compound; symmetry; system; method; remark; result; expt.
CaAg2Ge2 (calcium silver germanide); I4/mmm, #139; -1% uniaxial strain along [110]; DFT (LDA); -; electronic DOS in a window of about ±0.2 eV centered on the Fermi energy 0.302 states/eV per atom; -
cotunnite-type lead bromide; -; at 4 GPa; DFT-r2SCAN; -; "maximum distance from Pb to its first-shell neighbors 3.149 Å; (V − V0)/V0 -11.65 %"; -
Cs2PuBr3Cl3; P1, #1; -; DFT-r2SCAN; doubtful: it includes the strain energy of another functional's geometry; formation energy referenced to the P-3m1 phases of Cs2PuCl6 and Cs2PuBr6 3.473 meV/atom; -
Na3LuI6 (sodium lutetium iodide); R3, #146; -; DFT-r2SCAN; -; directionally averaged hole effective mass (harmonic mean) 0.877 mₑ; -
Cs2KMoBr6 (cesium potassium molybdenum bromide); Fm-3m, #225; -; DFT-PBEsol; without LO-TO splitting; highest phonon wavenumber at q = 0 (without LO–TO splitting) 231 cm-1; -
Ta4TiVN6; P-6; -; DFT-r2SCAN; -; "phonon contribution to the basal-plane electrical resistivity at 300 K 25.98 μΩ-cm; phonon-induced electrical resistivity in the c direction at 300 K 21.57 μΩ-cm; total EPC strength λ 0.275; electronic mean free path ℓ at 300 K 12.47 nm"; -
AlSi3C3N; Pm; -; DFT-r2SCAN; -; atomic volume 10 Å^3/atom; -
BiSb3Se6; Pm, #6; -; rVV10; -; bulk modulus 37 GPa; -
SiGe; Fmmm; -1% biaxial strain in the (001) plane; PBEsol on HSE06 bands + spin-orbit coupling; -; "spherically averaged electron mobility μn (300 K) 6156 cm2/V·s; mean electron mobility in the plane of strain at 300 K 5271 cm2/V·s; out-of-plane electron mobility at 300 K under in-plane strain 7926 cm2/V·s; one-third of the trace of the hole mobility tensor at 300 K 1485 cm2/V·s; average hole mobility in the strained plane at 300 K 1750 cm2/V·s; μh,⊥ (⊥ to strained plane, T = 300 K) 955.6 cm2/V·s"; -
Cd3S2Se; Immm, #71; at 1.5 GPa; DFT-HSE06; -; wavenumber of the lowest-lying optical phonon at the Brillouin zone centre (negative if imaginary) 61.23 cm-1; -
Cr-Pt-Au compound Cr2PtAu5; I4/mmm, #139; -; OFR2; -; net spin moment 1.1 μ_B/atom; -
K4AuCl3 (potassium gold chloride); Pm-3m, #221; -; DFT-PBEsol; -; "directionally averaged hole effective mass (harmonic mean) 3.627 mₑ; modulus of rigidity (Hill average) 8.60 GPa; VRH Young's modulus 21.98 GPa; C11 38.82 GPa; C12 5.34 GPa"; -
Li4CdN2 (lithium cadmium nitride); R-3m, #166; -; DFT (LDA); -; electron effective mass 0.62 mₑ; -
Al4As3Bi; P-43m, #215; -; PBEsol+D3(BJ); -; formation energy -0.2 eV per atom; -
Ba2CuO2I; R-3m, #166; -; DFT-PBEsol; -; formation energy -2.1 eV per atom; -
LaY4Si2O12; C2/m; -; DFT-PBEsol; -; atomic volume 12 Å^3/atom; -
CaCd2Zn2Te5 (calcium cadmium zinc telluride); R3m, #160; +1.5% uniaxial strain along [0001], other dimensions held; DFT-PBEsol; without LO-TO splitting; highest phonon wavenumber at q = 0 (without LO–TO splitting) 224 cm-1; -
OII-hafnium oxide; -; -2.4% biaxial strain in the (001) plane; DFT-r2SCAN; without LO-TO splitting; highest phonon wavenumber at q = 0 (without LO–TO splitting) 720 cm-1; unstrained HfO2 (P21/c): highest zone-centre phonon = 773 cm⁻¹ (Raman scattering)
ordered AuBr0.5I0.5; P4_2cm, #101; -; HSE06+D3(BJ); doubtful: it relaxed to a cell whose proportions differ from the given one's by over 8%; wavenumber of the lowest-lying optical phonon at the Brillouin zone centre (negative if imaginary) 23.58 cm-1; -
CdAu2Al; Cm; -; PET-OMAD-S (machine-learned potential); -; "modulus of rigidity (Hill average) 18.40 GPa; VRH Young's modulus 52.25 GPa; Poisson's ratio (Hill) 0.420; polycrystalline longitudinal elastic wave velocity vl 3.231 km s⁻¹; transverse sound velocity vt of the polycrystalline aggregate 1.202 km s⁻¹; ΘD (elastic) 156.8 K"; -
Zr2Co; I4/mmm; on the lattice of Ti2Co; DFT-PBEsol; -; theoretical Eg 0.0 eV; unstrained Zr2Co (I4/mcm): band gap = 0 eV (a metal, no gap)
LiAgSe; F-43m; -; DFT-PBEsol; -; "density ρ 5.626 g/cm³; average distance from each atom to its closest neighbor 2.648 Å; a-axis lattice constant 6.116 Å; ⟨dNN⟩ (Se site, 4-fold coordination) 2.648 Å"; -
NaMoO2 (sodium molybdenum oxide); R-3m, #166; -; DFT-PBEsol; -; atomic volume 10 Å^3/atom; -
Ba2PdAuP2 (barium palladium gold phosphide); Amm2, #38; -; DFT-r2SCAN; -; "electronic DOS in a window of about ±0.4 eV centered on the Fermi energy 0.272 states/eV per atom; highest Γ-point phonon frequency of the simulation cell 292.1 cm-1"; -
NaZnSeH; R-3m, #166; +1.5% biaxial strain in the (11-20) plane; DFT-HSE06; -; theoretical Eg 3.3 eV; -
KAlC2O6; R-3, #148; -; DFT (LDA); -; atomic volume 11 Å^3/atom; -
Cd7S6Se; R3m; -; PET-OMAD-S+D3(BJ) (machine-learned potential); -; "C44 12.79 GPa; Poisson's ratio (Hill) 0.390; polycrystalline longitudinal elastic wave velocity vl 4.032 km s⁻¹; transverse sound velocity vt of the polycrystalline aggregate 1.710 km s⁻¹; ΘD (elastic) 198.2 K"; -
Ta-Ni-Al compound Ta2NiAl3; P6_3/mmc, #194; at 10 GPa; DFT-PBEsol; -; atomic volume 14 Å^3/atom; -
CsY2TlS4; P-6m2; on the lattice of CsY2TlSe4; HSE06+BSE; -; refractive index n at 589 nm with electron-hole interaction 2.604; -
Y2Sc2Ge2N; I4/mmm, #139; -; DFT-HSE06; -; electronic DOS in a window of about ±0.2 eV centered on the Fermi energy 0.584 states/eV per atom; -
YScInN3; I4mm; -; DFT-r2SCAN; doubtful; electron effective mass 0.34 mₑ; -
LiRuBr6 (lithium ruthenium bromide); R-3, #148; -; DFT-PBEsol; not the ground state; net spin moment 0.1 μ_B/atom; -